DFT results

| Crystal | Symmetry | System | Method | Result | experiment |
|---|---|---|---|---|---|
| RbPBr6 | C2/m | +1.5% biaxial strain in the (001) plane | HSE06 hybrid DFT | a-axis lattice constant 11.36 Å; unit-cell edge length b 8.151 Å; unit-cell parameter c 8.542 Å; density ρ 3.220 g/cm³; average distance from each atom to its closest neighbor 2.507 Å; shortest Br nearest-neighbour distance 2.332 Å | - |
| B2AsSb | P-4m2 | - | r2SCAN meta-GGA | a-axis lattice constant 3.549 Å; unit-cell parameter c 5.044 Å; density ρ 5.706 g/cm³; average distance from each atom to its closest neighbor 2.149 Å; shortest As nearest-neighbour distance 2.119 Å; longest As bond length in the first coordination shell 2.119 Å | - |
| CoSi2 | I4/mcm | - | r2SCAN meta-GGA | a-axis lattice constant 5.435 Å; unit-cell parameter c 4.802 Å; density ρ 5.389 g/cm³; average distance from each atom to its closest neighbor 2.373 Å; average nearest-neighbor distance around Co (CN = 10) 2.378 Å | CoSi2 (Fm-3m): density 4.9 g/cm³ (300 K) |
| Ba2OTe | P4/nmm | - | r2SCAN meta-GGA | a-axis lattice constant 5.072 Å; unit-cell parameter c 10.06 Å; density ρ 5.367 g/cm³; average distance from each atom to its closest neighbor 2.795 Å; shortest O nearest-neighbour distance 2.445 Å; longest O bond length in the first coordination shell 2.689 Å | a = 5.034, c = 9.944 Å (200 K, diffraction) |
| ordered Sr0.5Ca0.5Al | Amm2 | - | DFT (PBEsol) | a-axis lattice constant 4.582 Å; unit-cell edge length b 3.996 Å; unit-cell parameter c 12.49 Å; density ρ 2.638 g/cm³; average distance from each atom to its closest neighbor 2.993 Å | - |
| ordered Mg0.75Hg0.25S | Cmmm | - | r2SCAN meta-GGA | a-axis lattice constant 7.491 Å; unit-cell edge length b 10.61 Å; unit-cell parameter c 3.748 Å; density ρ 4.479 g/cm³; average distance from each atom to its closest neighbor 2.616 Å | - |
| Sr2Lu2Cu2Se3S3 | Cm | +1.5% uniaxial strain along [010] | r2SCAN meta-GGA | a-axis lattice constant 13.20 Å; unit-cell edge length b 4.021 Å; unit-cell parameter c 10.23 Å; density ρ 6.032 g/cm³; average distance from each atom to its closest neighbor 2.537 Å; shortest Lu nearest-neighbour distance 2.680 Å | - |
| Cu4Ag4Ge | I4/mmm | - | r2SCAN meta-GGA | a-axis lattice constant 8.237 Å; unit-cell parameter c 3.912 Å; density ρ 9.487 g/cm³; average distance from each atom to its closest neighbor 2.617 Å | - |